| Compound | Symmetry | System | Functional | Remark | Result | experimental value |
|---|---|---|---|---|---|---|
| TaTiW2 | P4/mmm | - | RPA@r2SCAN | - | E − E(Fm-3m ordering) 19.85 meV atom⁻¹ | - |
| C6H16O4P2 | P-1 | under 8 GPa pressure | r2SCAN+D3(BJ) | doubtful: the cell isn't fully relaxed | m_e* 0.99 m_0 | - |
| Pb8S5Se3 | C2/m | C2/m atomic arrangement with 46% mixed pairs | r²SCAN | - | heat of formation -0.7 eV/atom | - |
| Sn6In6P2N | C2/m | - | SG4 | - | calculated bandgap 0.0 eV | - |
| Co4NiAl5 | P4/mmm | - | PET-OMat-S (machine-learned potential) | - | elastic stiffness constant C44 134.8 GPa; ν (Hill average) 0.290; longitudinal wave speed c_L in a polycrystal 6.799 km s⁻¹; v_t (polycrystal) 3.697 km s⁻¹; Debye temperature Θ_D from the average sound velocity 541.0 K | - |
| C18H12N4 | P-1 | -1.5% biaxial strain parallel to (001) | HSE06+D3 | - | atomic volume 11 Å³ per atom | unstrained C18H12N4 (P-1): volume 11.19 Å³/atom (295 K, diffraction) |
| MoWIr4Al2 | P4/mmm | - | r²SCAN | - | ρ_calc 16.17 g/cm3; avg. NN distance r_NN 2.626 Å; unit-cell edge length a 4.017 Å; c lattice constant 7.018 Å; average Al-site bond length (12 nearest neighbors) 2.669 Å | - |
| Pb4GeS5 | I4 | - | optB88-vdW | - | m_e* 0.28 m_0 | - |